Q: What does revTPSS give for Ta4Mo3 (space group I4/mmm) (+2% uniaxial strain along [100])?
A: The average volume per atom is 17 A^3/atom.

Task: estimate the Stillinger-Weber (force field) result for ordered Hg₀.₇₅Zn₀.₂₅Te (space group Amm2).
Answer: average volume per atom 32 A^3/atom

Experimentally, CuCNS (Pbca) has a volume of 16.53 Å³/atom (diffraction).
Task: estimate the r2SCAN meta-GGA result for beta-CuCNS (space group P6₃mc).
Answer: average volume per atom 17 A^3/atom

Q: What does EAM (force field) give for NiPd₆Fe (space group P4/mmm)?
A: The average volume per atom is 14 A^3/atom.

As measured, CoO (Fm-3m) has a volume of 9.65 Å³/atom (diffraction).
Q: What does rVV10 give for CoO (space group F4̄3m) (FM configuration) (remark: doubtful)?
A: The average volume per atom is 11 A^3/atom.

In the lab, unstrained SnV3 (Pm-3n) shows a volume of 15.39 Å³/atom (diffraction).
Task: estimate the r2SCAN meta-GGA result for A15 SnV₃ (biaxially strained by -1.5% in the (111) plane).
Answer: average volume per atom 15 A^3/atom

Q: What does SevenNet-0 (machine-learned potential) give for Cu₂Ag₂EuBaGe₄ (space group C222)?
A: The average volume per atom is 21 A^3/atom.

Q: What does GGA-PBEsol give for HfMo2Si2C5 (space group P3m1)?
A: The average volume per atom is 12 A^3/atom.

Q: What does GGA-PBEsol give for Nb7Co6 (space group R-3m) (at 16 GPa)?
A: The average volume per atom is 13 A^3/atom.

Experimentally, Bi4Se3 (R-3m) has a volume of 30.08 Å³/atom (diffraction).
Q: What does r2SCAN+rVV10 give for laitakarite (Bi4Se3) (space group R-3m)?
A: The average volume per atom is 31 A^3/atom.

Task: estimate the PET-OMAD-S (machine-learned potential) result for Pb₅S₂Se₂Te (space group C2/m) (-1.5% [010] uniaxial strain).
Answer: average volume per atom 28 A^3/atom

Q: What does SevenNet-0 (machine-learned potential) give for Ir₃Ag₂Co₂ (space group Cm) (biaxially strained by +0.8% in the (001) plane) (remark: doubtful: it relaxed to a cell whose proportions differ from the given one's by over 8%)?
A: The average volume per atom is 15 A^3/atom.

Task: estimate the r2SCAN+D3(BJ) result for Nb₂GeSe₂ (space group R3̄m).
Answer: average volume per atom 21 A^3/atom

Task: estimate the DFT-LDA result for Mg2Ge (space group Pnma) (+0.8% biaxial strain in the (001) plane).
Answer: average volume per atom 20 A^3/atom

Q: What does GGA-PBEsol give for Hg3Zn3Se4Te2 (space group P3m1) (-1.5% uniaxial strain along [0001])?
A: The average volume per atom is 27 A^3/atom.

Experimentally, Cl (Cmce) at ambient pressure has a volume of 28.86 Å³/atom (113 K, diffraction).
Task: estimate the r2SCAN+D3(BJ) result for Cl (space group Pbca) (at 8 GPa).
Answer: average volume per atom 20 A^3/atom

Task: estimate the r2SCAN meta-GGA result for V3Zn2 (space group I4/mmm) (+1% uniaxial strain along [110]).
Answer: average volume per atom 13 A^3/atom

Q: What does GGA-PBEsol give for Cu2AgSn6 (space group C2/m)?
A: The average volume per atom is 22 A^3/atom.

Task: estimate the rev-vdW-DF2 result for V₂NbSe₄Te₂ (space group P3m1) (ferromagnetic order).
Answer: average volume per atom 23 A^3/atom

Q: What does r2SCAN+rVV10 give for RbGeO (space group I4/mmm)?
A: The average volume per atom is 26 A^3/atom.

Task: estimate the HSE06 hybrid DFT result for TiMg₂O₄ (space group Imma).
Answer: average volume per atom 11 A^3/atom

Task: estimate the GGA-PBEsol result for LiRuPb2O6 (space group R3) (remark: doubtful).
Answer: average volume per atom 12 A^3/atom

Task: estimate the GGA-PBEsol result for Cd₃MgSTe₃ (space group P3m1).
Answer: average volume per atom 31 A^3/atom

Experimentally, unstrained PtTe2 (P-3m1) has a volume of 24.43 Å³/atom (diffraction).
Q: What does r2SCAN meta-GGA give for PtTe2 (space group P-3m1) (-2% biaxial strain in the (0001) plane) (remark: doubtful)?
A: The average volume per atom is 27 A^3/atom.

Task: estimate the r2SCAN meta-GGA result for MoPd8 (space group I4/mmm) (+1.5% biaxial strain in the (001) plane).
Answer: average volume per atom 15 A^3/atom

Task: estimate the rev-vdW-DF2 result for Pt₂Hf₂SSe₇ (space group P3m1).
Answer: average volume per atom 23 A^3/atom

Q: What does r2SCAN meta-GGA give for AlCr₂LaO₆ (space group R3) (remark: not the ground state)?
A: The average volume per atom is 11 A^3/atom.

Q: What does rigid-ion Morse (force field) give for ZrBa₆O₈ (space group Fm3̄m)?
A: The average volume per atom is 21 A^3/atom.

Q: What does MACE-MPA-0 (machine-learned potential) give for CoMnLaP₂ (space group F222)?
A: The average volume per atom is 16 A^3/atom.

Q: What does r2SCAN meta-GGA give for W₂Ta₃Si₃ (space group Imm2)?
A: The average volume per atom is 16 A^3/atom.

Q: What does r2SCAN meta-GGA give for CaScMn2Ge2 (space group P-3m1)?
A: The average volume per atom is 20 A^3/atom.

Q: What does GGA-PBEsol give for Fe₃Si₂ (space group R3̄m)?
A: The average volume per atom is 12 A^3/atom.